Computed values

With r²SCAN, we obtain for Mg2PtSi [P63/mmc] an E_f of -0.67 eV/atom.
With GGA-PBE, we obtain for BaPd2Sb2 [I4/mmm, No. 139] a magnetic moment of 0.00 μB per atom.
Calculations on CsLiVTe2 [I-4m2] with GGA-PBE yield a calculated density of 4.50 g cm⁻³, an energy relative to competing phases of 92 meV per atom, an E_coh of 3.19 eV/atom and a total DOS at the Fermi energy of 0.54 per eV per atom.
With r²SCAN, we obtain for CuNiCl3 [R-3c] an E_f of -0.81 eV/atom.
Calculations on F6FeKPd [P4mm, No. 99] with r²SCAN+U yield a volume per atom of 15.4 Å^3/atom.
With r²SCAN, we obtain for AuPdPt [Pmma, No. 51] an E_f of -0.04 eV/atom.
With GGA-PBE, we obtain for K3Se4V [Cmc2_1, No. 36] (NM calculation) an E_f of -1.05 eV/atom.
Calculations on UO2Cl2 [I4122] with r²SCAN+U yield a volume per atom of 49.7 Å^3/atom. When UO2Cl2 (Pnma) is measured, the volume is 20.99 Å³/atom (diffraction).
With r²SCAN, we obtain for Rb2LaClF4 [P4/mmm] an E_f of -3.54 eV/atom.
With r²SCAN, we obtain for Al3Mn2Y [Cmmm, No. 65] a calculated density of 4.35 g cm⁻³, an energy relative to competing phases of 50 meV per atom, an E_coh of 3.92 eV/atom and a total DOS at the Fermi energy of 0.51 per eV per atom.
Calculations on As2O3Se2Sr2 [Fdd2, No. 43] with r²SCAN yield a calculated density of 4.65 g cm⁻³, an energy relative to competing phases of 49 meV per atom and an E_coh of 4.35 eV/atom.
With r²SCAN, we obtain for BeMn3 [Pm-3n, No. 223] a magnetic moment of 0.00 μB per atom.